First-principles data

compound; symmetry; case; expt.; theory; remark; result
Mg3Zn5S8; Pm; +2% biaxial strain in the (100) plane, other dimensions held; -; DFT (LDA); -; effective mass of electrons 0.18 m0
Ga6SSe2Te6; -; atomically thin sheet; -; PBE+D3(BJ); -; D(E) averaged from about 0.2 eV below to about 0.2 eV above EF 0.325 states/eV per atom
PdNi6Cu2Sn3; P-3m1; under biaxial strain of -4.5% in the (0001) plane; -; PET-OMat-S (machine-learned potential); -; volume 13.0 Å3/atom
zinc-blende GaN; F-43m; +2.4% biaxial strain in the (110) plane, other dimensions held; unstrained GaN (F-43m): highest zone-centre phonon 552 cm⁻¹; PET-OMat-S (machine-learned potential); without LO-TO splitting; top zone-centre optical mode 487 cm⁻¹
InI; Cmcm; ε_[010] = +0.8%, uniaxial; "InI (Cmcm): a = 4.75, b = 12.76, c = 4.91 Å (diffraction, on the paper's own axes); unstrained InI (Cmcm): density 5.32 g/cm³"; DFT (r2SCAN); -; "cell parameter a 4.871 Å; unit cell dimension b 12.99 Å; lattice parameter c 4.814 Å; crystallographic density Dx 5.271 g/cc; mean distance to the closest neighbouring atom 3.233 Å; shortest bond length from I to its first coordination sphere 3.233 Å"
VSnS2Se2; P3m1; -; -; r2SCAN+D3(BJ); -; formation enthalpy -0.66 eV per atom
MnNiP; P-62m; -; -; DFT-PBE; -; net spin moment 0.74 Bohr magnetons per atom
Hf2Ti2TaN5; R3m; -; -; DFT (LDA); -; formation enthalpy -2.23 eV per atom
ordered Cd0.25Zn0.75Te; Cm; ε_biax = -2.25% in the (001) plane, all other strains zero; -; DFT-PBEsol; -; "mean distance to the closest neighbouring atom 2.606 Å; shortest bond length from Cd to its first coordination sphere 2.740 Å; longest Cd–X distance (X = first-shell neighbor) 2.752 Å"
EuMnS2; Pnma; -; -; PBE+U; -; "cell parameter a 7.014 Å; unit cell dimension b 3.975 Å; lattice parameter c 13.15 Å"
KLaHfTiO6; F-43m; -; -; MACE-MPA-0 (machine-learned potential); -; volume 13.0 Å3/atom
MgZnTi2O6; R3; -; -; WC; -; effective mass of electrons 3.12 m0
WZ InP; -; under 1.5 GPa pressure; InP (P63mc): band gap 1.42 eV (nanostructure, 300 K, photoluminescence); DFT-PBEsol; -; calculated bandgap 0.76 eV
ordered In0.5Ga0.5N; Cm; under biaxial strain of -2.25% in the (010) plane; -; DFT-PBEsol; -; "cell parameter a 12.09 Å; unit cell dimension b 3.412 Å; lattice parameter c 7.828 Å; crystallographic density Dx 6.793 g/cc; mean distance to the closest neighbouring atom 1.979 Å; shortest bond length from N to its first coordination sphere 1.914 Å"
NaNbO3; R3m; +1.6% biaxial strain in the (0001) plane; unstrained NaNbO3 (Pbcm): band gap 3.28 eV (approximate); PBE0; -; calculated bandgap 4.53 eV
Gd3WC7; Cmcm; -; -; PBE+U; -; "cell parameter a 3.792 Å; unit cell dimension b 18.19 Å; lattice parameter c 8.062 Å"
Hf3Si3N8; R-3m; -; -; DFT-PBE; -; volume 11.0 Å3/atom
LaAlTa2O8; C2; under biaxial strain of +1% in the (100) plane; -; DFT-PBE; doubtful; hole effective mass mh* harmonically averaged over directions 2.850 m0
VTa5C6; P-3m1; lattice fixed to that of ZrTa5C6; -; DFT-PBE; -; D(E) averaged from about 0.4 eV below to about 0.4 eV above EF 0.386 states/eV per atom
Ge3C; P2/m; under biaxial strain of +1.2% in the (001) plane; -; DFT (LDA); -; D(E) averaged from about 0.2 eV below to about 0.2 eV above EF 0.144 states/eV per atom
ZrSiGe2; P-4m2; -; -; DFT-PBEsol; -; volume 24.4 Å3/atom
MnFeCo6; P4/mmm; under biaxial strain of -1.6% in the (110) plane; -; DFT-PBE; doubtful; "D(E) averaged from about 0.2 eV below to about 0.2 eV above EF 1.259 states/eV per atom; spin polarization near EF -32.68 %; highest spin moment of any atom 2.457 μB"
AlB2P2Sb; P3m1; at 5 GPa; -; PET-OMat-S+D3(BJ) (machine-learned potential); without LO-TO splitting; top zone-centre optical mode 763 cm⁻¹
CaCeFe2O6; R32; -; -; DFT-PBE; doubtful: it includes the strain energy of another functional's geometry; formation enthalpy -2.22 eV per atom